DFT results

SevenNet-0 (machine-learned potential) gives HfZrGe<sub>2</sub>O<sub>8</sub> (space group No. 119) (remark: without LO-TO splitting) a highest Γ-point phonon frequency of 847 1/cm.
SevenNet-0 (machine-learned potential) predicts that a two-dimensional crystal of MoSSe (biaxial in-plane strain ε = +1%) (remark: without LO-TO splitting) has a highest Γ-point phonon frequency of 417 1/cm.
MACE-MPA-0 (machine-learned potential) predicts that Nd2TiAlO6 (space group P4/mmm) (remark: not the ground state; without LO-TO splitting) has a highest Γ-point phonon frequency of 662 1/cm.
GGA-PBE gives Pb3Ge13 (space group P3m1) (remark: without LO-TO splitting) a highest Γ-point phonon frequency of 252 1/cm.
GGA-PBE predicts that SnSiO<sub>4</sub> (space group No. 65) ((001) biaxial strain, ε = +1.6%) (remark: without LO-TO splitting) has a highest Γ-point phonon frequency of 776 1/cm.
As measured, CuInSe2 (I-42d) has a highest zone-centre phonon of 212 cm⁻¹ (unpolarised far-infrared reflectivity). LDA gives CuInSe<sub>2</sub> (space group No. 156) (remark: without LO-TO splitting) a highest Γ-point phonon frequency of 226 1/cm.
GGA-PBE gives WMoN<sub>2</sub> (space group No. 25) ((001) biaxial strain, ε = +1%) (remark: without LO-TO splitting) a highest Γ-point phonon frequency of 564 1/cm.
PET-MAD-S 1.6 (machine-learned potential) gives GaInSb<sub>2</sub> (space group No. 156) (remark: without LO-TO splitting) a highest Γ-point phonon frequency of 204 1/cm.
GGA-PBEsol gives a two-dimensional crystal of Sb<sub>2</sub>Te<sub>3</sub> (biaxial in-plane strain ε = -1.5%) (remark: without LO-TO splitting) a highest Γ-point phonon frequency of 185 1/cm.
PET-OMat-S (machine-learned potential) predicts that Al<sub>4</sub>GaInSb<sub>6</sub> (space group No. 156) (remark: without LO-TO splitting) has a highest Γ-point phonon frequency of 316 1/cm.
GGA-PBE gives GeSiO<sub>4</sub> (space group No. 65) ([001], [010] shear strain component = +4.5%) (remark: without LO-TO splitting) a highest Γ-point phonon frequency of 848 1/cm.
PET-MAD-S 1.6+D3(BJ) (machine-learned potential) predicts that a sheet of InSbSeTe2 (+6% biaxial strain in its plane) (remark: without LO-TO splitting) has a highest Γ-point phonon frequency of 161 1/cm.
PBE+D3(BJ) gives HfNBr (space group No. 59) (at p = 4 GPa) (remark: without LO-TO splitting) a highest Γ-point phonon frequency of 704 1/cm.
PET-MAD-S 1.6 (machine-learned potential) predicts that Li<sub>2</sub>AgF<sub>3</sub> (space group No. 193) (remark: without LO-TO splitting) has a highest Γ-point phonon frequency of 534 1/cm.
PBE+D3(BJ) gives ZrTe<sub>2</sub> (space group No. 164) ((0001) plane strained biaxially by +2%, remaining dimensions unchanged) (remark: without LO-TO splitting) a highest Γ-point phonon frequency of 217 1/cm.
MACE-MPA-0 (machine-learned potential) predicts that Sr6CGeO2 (space group Imm2) (remark: without LO-TO splitting) has a highest Γ-point phonon frequency of 301 1/cm.
PET-MAD-S 1.6 (machine-learned potential) gives Cu<sub>3</sub>PAs (space group No. 67) (remark: without LO-TO splitting) a highest Γ-point phonon frequency of 369 1/cm.
Measurements on unstrained SnS2 (P-3m1) find a highest zone-centre phonon of 339 cm⁻¹ (single crystal, room-temperature far-infrared reflectivity). PET-OMAD-S+D3(BJ) (machine-learned potential) predicts that berndtite (SnS<sub>2</sub>) (space group No. 164) (uniaxially strained by +2% along [1-100]) (remark: without LO-TO splitting) has a highest Γ-point phonon frequency of 329 1/cm.
GGA-PBE predicts that AgCuCl<sub>2</sub> (space group No. 156) ((0001) biaxial strain, ε = -2.4%) (remark: without LO-TO splitting) has a highest Γ-point phonon frequency of 249 1/cm.
SevenNet-0 (machine-learned potential) gives MgZnSi<sub>2</sub>O<sub>6</sub> (space group No. 15) (remark: without LO-TO splitting) a highest Γ-point phonon frequency of 1068 1/cm.
GGA-PBE gives CsCl-type YZn (remark: without LO-TO splitting) a highest Γ-point phonon frequency of 150 1/cm.
Stillinger-Weber (force field) predicts that HgCd<sub>3</sub>S<sub>2</sub>Se<sub>2</sub> (space group No. 156) (remark: without LO-TO splitting) has a highest Γ-point phonon frequency of 357 1/cm.
PBE+D3(BJ) gives TaHfSe<sub>4</sub> (space group No. 187) (constrained to the TaMoSe<sub>4</sub> lattice) (remark: without LO-TO splitting) a highest Γ-point phonon frequency of 275 1/cm.
SevenNet-l3i5 (machine-learned potential) predicts that Mg<sub>2</sub>Al<sub>5</sub> (space group No. 139) (remark: without LO-TO splitting) has a highest Γ-point phonon frequency of 233 1/cm.
GFN1-xTB (tight binding) gives Ti<sub>4</sub>CN<sub>3</sub> (space group No. 12) (remark: without LO-TO splitting) a highest Γ-point phonon frequency of 538 1/cm.
MACE-MPA-0 (machine-learned potential) predicts that KBiHf<sub>2</sub>Se<sub>6</sub> (space group No. 123) (remark: without LO-TO splitting) has a highest Γ-point phonon frequency of 238 1/cm.
Experiment gives InN (F-43m) a highest zone-centre phonon of 457 cm⁻¹ (film, Raman scattering). GFN1-xTB (tight binding) gives hexagonal InN ((10-10) plane strained biaxially by -3%, remaining dimensions unchanged) (remark: without LO-TO splitting) a highest Γ-point phonon frequency of 462 1/cm.
Measurements on BaS (Fm-3m) find a highest zone-centre phonon of 150 cm⁻¹ (infrared reflection TO mode). GGA-PBEsol predicts that BaS (space group No. 194) (remark: without LO-TO splitting) has a highest Γ-point phonon frequency of 231 1/cm.
PW91 predicts that RuNiAl<sub>2</sub> (space group No. 123) (remark: without LO-TO splitting) has a highest Γ-point phonon frequency of 378 1/cm.
Experiment gives BaTiO3 (P4mm) a highest zone-centre phonon of 515 cm⁻¹ (single crystal, Raman). GGA-PBEsol predicts that tetragonal BaTiO<sub>3</sub> (space group No. 99) (remark: without LO-TO splitting) has a highest Γ-point phonon frequency of 520 1/cm.
SevenNet-0 (machine-learned potential) gives ScAlO<sub>3</sub> (space group No. 140) (remark: without LO-TO splitting) a highest Γ-point phonon frequency of 904 1/cm.
PET-OMat-S (machine-learned potential) predicts that MnRh (space group No. 221) (remark: without LO-TO splitting) has a highest Γ-point phonon frequency of 217 1/cm.